C4H9N3O2 (P21/c): theory against experiment

Volume. Experiment gives 8.97 Å³/atom (298 K, diffraction). Calculations give 8.48 Å³/atom with r²SCAN+rVV10.